Computed values

Q: What does GGA-PBEsol give for Sn3Se2Te (space group P-3m1) (-0.75% biaxial strain parallel to (0001))?
A: The softest optical mode frequency at q = 0 (negative if unstable) is 32.36 1/cm.

Q: What does optB88-vdW give for cubic perovskite SrNbO3 (space group Pm-3m)?
A: The V/N is 13.5 Å3/atom.
Experimentally, SrNbO3 (Pnma) has a volume of 13.07 Å³/atom (diffraction).

Task: estimate the GGA-PBEsol result for MnFe2PdNi8 (space group P4mm) (+1.5% uniaxial strain along [001]).
Answer: magnetization M 1.21 μB per atom

Task: estimate the GGA-PBEsol result for ordered Sc0.5Al0.5N (space group P4/mmm).
Answer: V/N 9.9 Å3/atom